YNb2V4Sn6 [No. 21] was studied in DFT-r2SCAN, where its computed energy gap equals 0.0 eV. Within DFT-PBE, a (1 1 0) slab of Heusler LiAg2Sn (4.6 Å slab) is found to have a computed energy gap of 0.0 eV. epsilon-Lu2S3 was studied in r2SCAN+D3(BJ), where its computed energy gap equals 2.9 eV. When it is measured, the band gap is 3.2 eV. TiV2H4 [I41/a] was studied in LAK, where its computed energy gap equals 0.0 eV.